DFT results

formula	symmetry	case	experiment	theory	remark	result
alpha-NaVO3	C2/c	F substituting for O (2-fold site), 1 in 24	undoped NaVO3 (C2/c): band gap = 3.1 eV (powder, 295 K, diffuse reflectance)	HISS	-	computed largest energy gap near the Fermi level 3.490 eV; computed occupied-unoccupied gap 3.490 eV; total spin magnetic moment of the cell 1 Bohr magnetons; largest local magnetic moment (spin contribution) 0.748 Bohr magnetons
orthorhombic KCd2F5 (potassium cadmium fluoride)	No. 71	-	-	DFT-r2SCAN	-	computed largest energy gap near the Fermi level 4.115 eV; computed occupied-unoccupied gap 4.115 eV
Pb7HgTe8	Pmmm	Se substituting for Te (site 1 of 5), 1 in 16	-	DFT-HSE06	-	computed largest energy gap near the Fermi level 0.426 eV; computed occupied-unoccupied gap 0.426 eV
tetragonal FeF3 (iron fluoride)	No. 141	ruthenium on the iron site (Ru_Fe), 1/8 substitution	-	DFT-PBEsol	doubtful: the moment doesn't fit the electron count, so bands are partly filled on this k-mesh	computed largest energy gap near the Fermi level 0.210 eV; computed occupied-unoccupied gap 0.000 eV